CaCuZnMnSe4 (Cm); r2SCAN; mean atomic volume: 23.1 Å3/atom
Al₄Ge₅Pt (Cmcm, orthorhombic); r2SCAN; mean atomic volume: 20.8 Å3/atom
CoFeNb₂ (P2/c, monoclinic); r2SCAN; mean atomic volume: 14.8 Å3/atom
Ca₆LiNi₃O₁₂ (R-3, rhombohedral); r2SCAN; mean atomic volume: 11.1 Å3/atom
Ag₄As₃Zr (R-3m, rhombohedral); r2SCAN+rVV10; mean atomic volume: 19.9 Å3/atom
F₄Te (C222₁, orthorhombic), ISPIN = 1; r2SCAN+rVV10; mean atomic volume: 14.6 Å3/atom [measured: F4Te (P212121): volume 16.07 Å³/atom (diffraction)]
MoS₆V₂ (R-3m, rhombohedral); r2SCAN+rVV10; mean atomic volume: 17.9 Å3/atom
H₄O₉Si₂V₃ (P31m, trigonal); r2SCAN+U; mean atomic volume: 10.3 Å3/atom
Li2Co (R-3m); r2SCAN; mean atomic volume: 13.1 Å3/atom
Bi₂CaO₆Si (P2₁, monoclinic); r2SCAN; mean atomic volume: 14.1 Å3/atom
BaIn₂Se₆Zr (P2₁/m, monoclinic); r2SCAN; mean atomic volume: 28.2 Å3/atom
F₆MnTc (P2/c, monoclinic); r2SCAN+U; mean atomic volume: 13.7 Å3/atom